First-principles data

We ran HSE on the calcium lanthanum iron silicide CaLaFe₄Si₄ (P4/mmm) and found that its volume is 15.7 Å³/atom.
We ran GGA-PBEsol on Hf6Co4Si3Ge3 (Amm2) and found that its computed band gap is 0.00 eV.
We ran r²SCAN on the barium silver arsenide BaAg₂As₂ (I4/mmm) (+1.6% uniaxial strain along [001], other dimensions held) and found that its mean distance to the nearest neighbour is 2.856 Å, its shortest distance from Ba to its first shell of neighbours is 3.491 Å and its longest distance from Ba to its first shell of neighbours is 3.661 Å.
When Ba4Ta2O9 (P63/m) (+1.2% uniaxial strain along [1-100]) is calculated with HSE, the volume is 17.8 Å³/atom. When unstrained Ba4Ta2O9 (P63/m) is measured, the volume is 17.83 Å³/atom (diffraction).
When the strontium magnesium titanium nitride SrMgTi₂N₄ (P4mm) is calculated with r2SCAN-L (remark: doubtful), the mean electron effective mass is 0.33 m_e.
We ran BEEF-vdW on intermetallic Ba₂AgIn₄Al₃ (P4̄m2) and found that its volume is 27.6 Å³/atom.
When intermetallic RuGa₂ (Fddd) (+0.5% biaxial strain in the (001) plane) is calculated with GW (G0W0 from r2SCAN), the computed smallest direct gap is 1.486 eV.
When the cadmium telluride CdTe (P4₂/mnm) (+3.38% shear strain between [001] and [110]) is calculated with BLYP, the hole mass (harmonic mean over directions) is 0.198 m_e. When unstrained CdTe (F-43m) is measured, the hole mass is 0.72 m_e.
When m-ZrO₂ (+4.5% shear strain between [100] and [010]) is calculated with HSE (remark: doubtful), the hole mass (harmonic mean over directions) is 2.482 m_e.
When KAsS₃ (Immm) is calculated with B3LYP, the computed smallest direct gap is 2.591 eV.
When intermetallic PtAg₃Cu₄ (Pmm2) (+1% biaxial strain in the (100) plane) is calculated with r²SCAN, the density of states within about 0.2 eV of the Fermi level is 0.230 states/eV per atom, the energy relative to the unstrained cell is 0.981 meV/atom and the mean in-plane stress, positive in tension is 1.154 GPa.
When ScAlSi2 (P-3m1) is calculated with r²SCAN, the density of states within about 0.2 eV of the Fermi level is 0.233 states/eV per atom, the shear modulus (Hill average) is 38.33 GPa, the Young's modulus (Hill average) is 100.4 GPa, the elastic constant C11 is 150.6 GPa, the elastic constant C12 is 80.68 GPa and the elastic constant C13 is 57.66 GPa.
When antiperovskite La3InN (Pm-3m) is calculated with PET-OMat-S (machine-learned potential), the volume is 27.2 Å³/atom. In experiments on it, the volume is 26.96 Å³/atom (diffraction).
We ran PBEsol+D3 on SnMg₂SiN₄ (I4̄) (-3% biaxial strain in the (001) plane) and found that its energy relative to the unstrained cell is 8.788 meV/atom and its mean in-plane stress, positive in tension is -4.075 GPa.
We ran r2SCAN+rVV10+SOC on the copper telluride Cu₂Te (C2/m) and found that its formation energy is -0.05 eV/atom. In experiments on Cu2Te (phase not stated), the formation enthalpy is -10 kcal/mol (298 K).
We ran r²SCAN on intermetallic Li₅MnPt₆ (Immm) (remark: not the ground state) and found that its formation energy is -0.58 eV/atom.
We ran GGA-PBEsol on the scandium iron aluminum silicide Sc₂FeAl₄Si₂ (I4/mmm) and found that its formation energy is -0.54 eV/atom.
We ran r²SCAN on the magnesium zirconium nitride MgZr₄N₅ (Immm) (+1.5% biaxial strain in the (001) plane) and found that its density of states within about 0.2 eV of the Fermi level is 0.248 states/eV per atom, its energy relative to the unstrained cell is 8.384 meV/atom and its mean in-plane stress, positive in tension is 7.455 GPa.
We ran r²SCAN on intermetallic TaCu₅ (P6̄2m) (+3% uniaxial strain along [0001]) and found that its density of states within about 0.2 eV of the Fermi level is 0.358 states/eV per atom, its energy relative to the unstrained cell is 7.937 meV/atom and its uniaxial stress, positive in tension is 6.950 GPa.
When the cesium potassium gold carbide CsK₂Au₃C₆ (C2/m) is calculated with r2SCAN+rVV10 (remark: doubtful), the mean electron effective mass is 0.40 m_e.
When MnCo2Sn (Fm-3m) is calculated with r²SCAN, the net magnetic moment is 1.31 μB/atom. Measurements on it find a saturation moment per atom of 1.27 μB.
We ran DFT-LDA on wurtzite-stannite Cu₂MgSiS₄ (+1.5% biaxial strain in the (100) plane, other dimensions held) and found that its hole mass (harmonic mean over directions) is 0.866 m_e.
When TiPd3Au2 (Cmmm) is calculated with GGA-PBEsol, the elastic Debye temperature is 308.5 K.
We ran WC on BaEuCu2Se2F2 (P4mm) and found that its net magnetic moment is 0.87 μB/atom.
When the calcium manganese phosphide CaMn₂P₂ (I4/mmm) (spins ferromagnetic) is calculated with r²SCAN, the density of states within about 0.4 eV of the Fermi level is 0.661 states/eV per atom, the spin polarisation near the Fermi level is 6.33 % and the largest spin moment on one atom is 2.574 μB. In experiments on CaMn2P2 (P-3m1), the ordered moment is 4.2 μB (for Mn, give or take 0.5, at a low temperature, by neutron diffraction, on a single crystal).
When the sodium cadmium fluoride NaCdF₃ (R3c) (+2% uniaxial strain along [11-20]) is calculated with HSE, the mean transverse strain is -0.698 %.
We ran DFT-LDA on LaYScAlO6 (R3) (-1.5% uniaxial strain along [11-20]) and found that its energy relative to the unstrained cell is 2.040 meV/atom and its uniaxial stress, positive in tension is -3.620 GPa.
We ran HSE on Ga2Te5 (I4/m) (+2.25% shear strain between [001] and [100]) and found that its computed smallest direct gap is 1.686 eV, its energy relative to the unstrained cell is -0.096 meV/atom and its shear stress is 0.322 GPa. In experiments on Ga2Te5 (I4/m), the smallest direct gap is 1.36 eV (film, optical absorption corrected for scattering).
We ran PET-OMat-S+D3(BJ) (machine-learned potential) on the nickel copper manganese oxide NiCu₂Mn₂O₆ (R3) and found that its lowest optical phonon at the zone centre (negative if imaginary) is -116.0 cm⁻¹.
We ran MS-B86bl on the rubidium indium titanium chloride RbIn₂TiCl₆ (R3) (+1.5% biaxial strain in the (0001) plane) and found that its density of states within about 0.2 eV of the Fermi level is 0.498 states/eV per atom, its spin polarisation near the Fermi level is 100 % and its largest spin moment on one atom is 0.925 μB.
We ran mBJ on RhBiTe (P213) (at 3 GPa) and found that its computed smallest direct gap is 0.486 eV.
When Hf2Zr2TiS10 (R3m) is calculated with BEEF-vdW, the density of states within about 0.4 eV of the Fermi level is 0.318 states/eV per atom.